Simulation summary

* Li5Mn2Fe3O10 in P-1: r2SCAN+U V/N 9.2 A^3/atom
* zirconium tungstate in P2₁3: r2SCAN+rVV10 V/N 17.6 A^3/atom; vs lab value: volume = 17.44 Å³/atom (diffraction)
* Pd₂Sc₇Te₂ in Imm2: r²SCAN V/N 22.5 A^3/atom
* wurtzite BP in P63mc: r2SCAN+rVV10 V/N 11.6 A^3/atom; vs lab value: BP (F-43m): volume = 11.77 Å³/atom (diffraction)
* BrHoSe in Pmmn: HSE06+D3 V/N 28.9 A^3/atom
* LiZn2Ga in Pmmn: r²SCAN V/N 14.5 A^3/atom
* HgMg₄Se₅ in I4̄m2: r2SCAN+rVV10 V/N 26.6 A^3/atom
* SrTiTeO6 in P312: r²SCAN V/N 13.9 A^3/atom